First-principles data

C6H4BrNO (P21/c) (P = 2 GPa) was studied in r2SCAN+D3(BJ) (remark: doubtful), where its mean electron mass equals 3.69 electron masses.
Within OFR2, InGaN2 (P-3m1) (on the lattice of InAlN2) is found to have a mean electron mass of 0.10 electron masses.
Within r2SCAN, karrooite (magnesium dititanate) (Cmcm) (remark: doubtful) is found to have a mean electron mass of 1.89 electron masses.
CaHfN2O8 (P-3) was studied in LDA (remark: doubtful), where its mean electron mass equals 3.97 electron masses.
B1 Cl5 H3 N1 Si1 Sn1 (P21/m) was studied in r2SCAN+rVV10, where its mean electron mass equals 2.17 electron masses.
Within HSE06, F7 Pb1 Sb1 (P-1) is found to have a mean electron mass of 1.01 electron masses.
Ga1 In1 S3 (P61) was studied in PBEsol, where its mean electron mass equals 0.22 electron masses.
IBr3 (P-1) was studied in rev-vdW-DF2, where its mean electron mass equals 0.33 electron masses.
hexagonal gadolinia (P-3m1) ((11-20) biaxial strain, ε = -1.6%) was studied in r2SCAN, where its mean electron mass equals 0.75 electron masses.
Within mBJ, P4 Sn3 (P-43m) (remark: doubtful) is found to have a mean electron mass of 0.36 electron masses.
Bi2O2Se (bismuth oxyselenide) (I4/mmm) ([001], [100] shear strain component = +2.25%) was studied in vdW-DF2 (remark: doubtful: the gap is so narrow that the bands may be inverted), where its mean electron mass equals 0.16 electron masses. As measured, unstrained Bi2O2Se (body-centred tetragonal, I4/mmm) has an electron mass of 0.14 m_e (single crystal, in the basal plane, 10 K, ARPES).
C2H3N (Cmc21) (at 3 GPa) was studied in mBEEF, where its mean electron mass equals 1.07 electron masses.
C10H12N2O8Se2 (P-1) was studied in r2SCAN+D3(BJ) (remark: doubtful), where its mean electron mass equals 4.19 electron masses.
Within SCAN+rVV10, Al2 Mg2 Se5 (P-3m1) (P = 3 GPa) is found to have a mean electron mass of 0.39 electron masses.
Within r2SCAN, CsCdIrCl6 (P312) (remark: doubtful) is found to have a mean electron mass of 3.78 electron masses.
Within PBEsol, Cs1 Ga1 Te2 (Ama2) ([100], [001] shear strain component = +0.75%) is found to have a mean electron mass of 0.66 electron masses.